First-principles data

Task: estimate the DFT (PBEsol) result for Heusler TiPd2Sn (space group Fm-3m).
Answer: heat of formation -0.64 eV atom⁻¹

Task: estimate the PBE+D3 result for trigonal CdMg<sub>2</sub>N<sub>2</sub> (space group P-3m1, No. 164) (remark: doubtful: the gap is so narrow that the bands may be inverted).
Answer: effective mass of electrons 0.07 m_e

Q: What does DFT-LDA give for cubic K<sub>2</sub>SiF<sub>6</sub> (space group Fm-3m, No. 225) (under 3 GPa pressure)?
A: The average volume per atom is 11.8 Å3/atom.
As measured, K2SiF6 (Fm-3m) at ambient pressure has a volume of 14.47 Å³/atom (diffraction).

Q: What does DFT (PBEsol) give for InAlNSb (space group R3m) (on the lattice of InGaNSb) (remark: doubtful)?
A: The basal-plane ρ<sub>e</sub>-ph at 300 K is 36.08 micro-ohm cm, the ρ<sub>ph</sub>(300 K) along c is 58.97 micro-ohm cm, the λ<sub>ep</sub> is 0.385 and the electron mean free path at 300 K is 9.358 nm.